First-principles data

compound  symmetry  system  method  remark  result  observed
orthorhombic TiZr2TaSi4  Pmm2, #25  -  PBEsol  -  formation enthalpy -0.6 eV atom⁻¹  -
hexagonal Nb3AlN4  P-6m2, #187  -  r²SCAN  -  density of states N(E) averaged over approximately E_F ± 0.2 eV 0.031 states/eV per atom  -
tetragonal WSe3  P4/ncc, #130  -2% biaxial strain in the (001) plane  PBE+D3(BJ)  -  strain component in the direction normal to (001) 2.922 %  -
CrTaTe4  P2/m  -  LDA  -  volume 25 Å³/atom  -
AlCu2InO4  P-3m1  -  HSE06  -  calculated smallest valence-to-conduction band gap at the same k-point 3.380 eV  -
monoclinic In2Al2SbAs3  Pm, #6  -  LDA  -  lowest zone-center optical phonon frequency (negative if imaginary) 51.96 cm⁻¹  -
hexagonal Y5Si3C  P63/mcm, #193  +2.4% uniaxial strain along [1-100]  PBE  -  strain energy per atom 4.706 meV per atom; axial stress under uniaxial loading (tensile positive) 2.960 GPa  -
hexagonal TaCuS2  P63mc, #186  -3% biaxial strain in the (0001) plane  PBE  -  volume 16 Å³/atom  -
orthorhombic MoGeSi  Pmc21, #26  -  PBEsol  -  formation enthalpy -0.4 eV atom⁻¹  -
Si2CGe  R3m  -  PW91  doubtful: it includes the strain energy of another functional's geometry  formation enthalpy 0.4 eV atom⁻¹  -
trigonal PbHgS2  P3m1, #156  -  MACE-MPA-0 (machine-learned potential)  without LO-TO splitting  top zone-centre optical mode 228 cm⁻¹  -
alpha-CsPbBr3  -  +4.5% shear strain between [110] and [001]  GLLB-SC  -  calculated VBM–CBM gap 2.7 eV  -
Ag  Fm-3m  -  PBEsol  -  density of states N(E) averaged over approximately E_F ± 0.2 eV 0.263 states/eV per atom; average band velocity magnitude at E_F 14.19 10⁵ m/s; VRH shear modulus G 34.90 GPa; Hill Young's modulus E_H 95.40 GPa; elastic stiffness coefficient c11 143.8 GPa; elastic stiffness coefficient c12 106.8 GPa  shear modulus 27 GPa, Young's modulus 79 GPa (polycrystal, 291 K, worked, static or longitudinal vibrations), C11 124 GPa (A1, single crystal, 298 K, adiabatic), C12 93.4 GPa (fcc, 298 K)
rhombohedral ordered GaSe0.75S0.25  R3m, #160  +0.8% biaxial strain in the (0001) plane  PBE+D3(BJ)  -  strain energy per atom 0.921 meV per atom; mean biaxial stress (tension positive) 0.891 GPa  -
tetragonal ordered GaAs0.5Sb0.5  P-4m2, #115  at 2 GPa  PBEsol  -  volume 25 Å³/atom  -
trigonal S  P3121, #152  at 1.5 GPa  r2SCAN+rVV10+SOC  -  volume 22 Å³/atom  S (Fddd) at ambient pressure: volume 26.15 Å³/atom (293 K, diffraction)